r²SCAN gives Hf6CN(11-23) (#163) a surface energy of 2.22 J/m2.
r²SCAN predicts that aluminum (#194) has a volume of 15.9 Å³/atom. Experimentally, Al (Fm-3m) has a volume of 16.60 Å³/atom (diffraction).